Computed values

[DFT (PBEsol)] Cu₂IBr [P4̄m2]: volume per atom = 23.9 Å³/atom
[DFT (PBE)] α-copper indium diselenide: volume per atom = 25.5 Å³/atom; vs experiment: volume = 24.24 Å³/atom (diffraction)
[DFT (PBEsol)] TlSe-type thallium indium diselenide: volume per atom = 27.0 Å³/atom; vs experiment: volume = 27.90 Å³/atom (diffraction)
[PET-OMat-S (machine-learned potential)] Ga3P2As [P3m1]: volume per atom = 21.8 Å³/atom
[MACE-MPA-0 (machine-learned potential)] monoclinic AlGaO₃ [C2/m]: volume per atom = 10.4 Å³/atom
[DFT (PBEsol)] α-quartz silica [P3₂21]: volume per atom = 12.9 Å³/atom; vs experiment: volume = 12.55 Å³/atom (diffraction)
[r2SCAN meta-GGA] MoW₂Sn₆ [C222]: volume per atom = 19.4 Å³/atom
[GFN1-xTB (tight binding)] B3PN2 [Cmc21]: volume per atom = 7.7 Å³/atom
[DFT (PBEsol)] Ti₃S₄ [P6₃/m]: volume per atom = 18.2 Å³/atom
[MACE-MPA-0 (machine-learned potential)] TiCoSi [P6̄2m]: volume per atom = 12.9 Å³/atom
[DFT (PBE)] SnGe₄C [P3m1]: volume per atom = 21.9 Å³/atom
[DFT (PBEsol)] t-hafnium oxide: volume per atom = 10.8 Å³/atom; vs experiment: HfO2 (P21/c): volume = 11.53 Å³/atom (diffraction)